ordered Ga₀.₅Al₀.₅N [#156], +2% biaxial strain in the (11-20) plane, other dimensions held
functional: GW (G₀W₀@PBE)
theoretical E_g^dir: 3.845 eV

AgI [#225]
functional: HSE06@PBE
theoretical E_g^dir: 3.211 eV
experiment: AgI (wurtzite, P63mc): band gap 2.8 eV (300 K)

NaBiS₂ [#141], +3% biaxial strain in the (001) plane, other dimensions held
functional: HSE06@PBE
theoretical E_g^dir: 1.417 eV
experiment: NaBiS2 (alloy, Fm-3m): band gap 1.4 eV (nanostructure, optical absorption)

NbVO5 [Cm], +3% biaxial strain in the (001) plane
functional: GGA-PBEsol
theoretical E_g^dir: 1.817 eV